DFT results

| Crystal | Space group | System | Method | Result | experiment |
|---|---|---|---|---|---|
| Sc₂V₂AsP₃O₁₆ | Cm, no. 8 | spins alternating (001) planes | r²SCAN0 | calculated min. direct gap 4.752 eV; largest local magnetic moment (spin contribution) 1.879 μ_B | - |
| InGa₆Sb₅As₂ | R3m, no. 160 | +3% biaxial strain in the (0001) plane | r²SCAN | average volume per atom 29.3 Å³ per atom | - |
| Cd₂HgZnS₄ | Pm, no. 6 | +3% biaxial strain in the (001) plane | DFT-LDA | average electron effective mass 0.09 m_0 | - |
| La₂Rh₄CoBi₃ | P4̄m2, no. 115 | - | HISS | average volume per atom 21.8 Å³ per atom | - |
| V₄C₂AsSe | P6̄m2, no. 187 | - | HSE | average volume per atom 11.7 Å³ per atom | - |
| PdAuAgIn | F4̄3m, no. 216 | - | r²SCAN | average volume per atom 17.5 Å³ per atom | - |
| MnFe₂Pt₂Pd₅ | P4mm, no. 99 | - | optB88-vdW | magnetization M 1.17 μ_B/atom | - |
| Cu₂CoI₄ | Fmm2, no. 42 | +1.5% biaxial strain in the (001) plane | HSE | strong-absorption onset (α = 10 μm⁻¹) 2.723 eV; reflectivity R(λ = 589 nm) 17.42 %; 589 nm refractive index 2.433; imaginary part of the refractive index at 589 nm 0.000; 193 nm refractive index 2.441; imaginary part of the refractive index at 193 nm 0.698 | - |
| MgHg₂Zn₃S₆ | Cm, no. 8 | - | GGA-PBEsol | average electron effective mass 0.14 m_0 | - |
| Mn₂Co₃Pt₄Ni₃ | P2/m, no. 10 | - | PBEsol+DMFT | calculated band-gap energy 0.00 eV | - |
| Li2BaNb2O7 | I4/mmm | on the lattice of Li2SrNb2O7 | WC | average electron effective mass 0.39 m_0 | - |
| orthorhombic vanadium(V) oxide | Pmmn, no. 59 | +3% shear strain between [001] and [010] | r²SCAN | average electron effective mass 2.76 m_0 | - |
| Ir₂Co₂RhAl₅ | C2/m, no. 12 | - | PET-OMat-S (machine-learned potential) | lowest ω_opt(Γ) (< 0 if imaginary) 133.5 cm⁻¹ | - |
| GeS | Imma | at 1.5 GPa | r²SCAN+D3(BJ) | calculated min. direct gap 0.542 eV | GeS (Pnma) at ambient pressure: smallest direct gap = 1.6 eV (single crystal, room-temperature absorption) |
| YNi₃Si₂ | P6/mmm, no. 191 | - | PBEsol+DMFT | maximum dynamically screened moment of a d shell in the paramagnetic state 0.089 μ_B; largest instantaneous d-shell magnetic moment 1.000 μ_B; quasi-particle mass in units of the bare band mass 1.212 | - |
| CuGa₂SbSe₂ | I4̄m2, no. 119 | - | MS2 | average volume per atom 24.0 Å³ per atom | - |